DFT results

NbN2 (I4/mcm) was studied in r²SCAN, where its density equals 7.37 g/cm^3, its signed distance to the hull of all other phases (positive above) equals 415 meV per atom, its atomisation energy per atom equals 5.88 eV/atom and its electronic DOS g(EF) equals 0.24 per eV per atom. Within r2SCAN+U, triclinic NaFe₁₁O₁₆ (P1, #1) is found to have a magnetic moment of 0.0 μB/atom. hexagonal LiYbAs (P6₃/mmc, #194) was studied in r²SCAN, where its magnetic moment equals 0.0 μB/atom. Within r²SCAN, KFeTe2 (C2/m) is found to have a density of 4.14 g/cm^3 and an atomisation energy per atom of 3.13 eV/atom. palladinite (PdO) was studied in r²SCAN, where its enthalpy of formation equals -0.6 eV/atom. In experiments on PdO (P42/mmc), the formation enthalpy is -116 kJ/mol (298 K, Kubaschewski thermochemical tables). CsCl-type CsI was studied in r2SCAN+rVV10, where its density equals 4.62 g/cm^3 and its atomisation energy per atom equals 2.92 eV/atom. When it is measured, the density is 4.51 g/cm³ (cubic, 298 K) and the cohesive energy is 2.68 eV per atom. Within r2SCAN+rVV10, orthorhombic MnNi₂P (Cmcm, #63) is found to have a magnetic moment of 0.0 μB/atom. tetragonal Rb₂NiMnCl₆ (P4/mmm, #123) was studied in r2SCAN+U, where its maximum local magnetic moment equals 4.42 μB, its saturation magnetization equals 0.00 T and its ferromagnetic stabilization energy relative to the lowest competing magnetic order equals -86 meV per magnetic atom.